crystal, space group, case, functional, volume [Å³ per atom], experiment
3C-SiC, F-43m, under an applied pressure of 2.5 GPa, PW91, 10.4, SiC (F-43m) at ambient pressure: volume = 10.35 Å³/atom (diffraction)
PtMoS4, Imma, -, SCAN, 20.0, -
MoSSe, P6_3mc, -, DFT-LDA, 18.2, -
Mg2SbBr, P-6m2, -, GGA-PBEsol, 29.5, -
ZrGe3O8, P2/c, P2/c atomic arrangement with 50% mixed pairs, GGA-PBE, 12.1, -
Cd2SSe, P4/mmm, -, PBE+D3, 21.6, -
Ag5In3Sb4, Pmm2, -1.6% (001) biaxial strain, GGA-PBEsol, 22.5, -
Ca4SbNbS8, C2/m, -, GGA-PBE, 24.9, -
TaVS5, Pm, under an applied pressure of 6 GPa, GGA-PBEsol, 17.5, -
TaNbC, P3m1, P3m1 atomic arrangement with 17% mixed pairs, r²SCAN, 14.0, -
Sr7CaTi8O24, Pm-3m, -, PET-OMat-S (machine-learned potential), 12.2, -
In5GaNAs5, Cm, +1.5% uniaxial strain along [001], SCAN, 24.9, -
Al2CS, R3m, -, DFT-LDA, 15.0, -
Sr2ZrTiO6, P4/mmm, at 1.5 GPa, CHGNet 0.3.0+D3(BJ) (machine-learned potential), 13.2, -
SnSi3C4, P3m1, +1.5% (0001) biaxial strain, GGA-PBEsol, 12.0, -
C, R-3m, started as R-3m (form 1), DFT-LDA, 8.9, "C (Fd-3m): volume = 5.67 Å³/atom (303 K, diffraction)"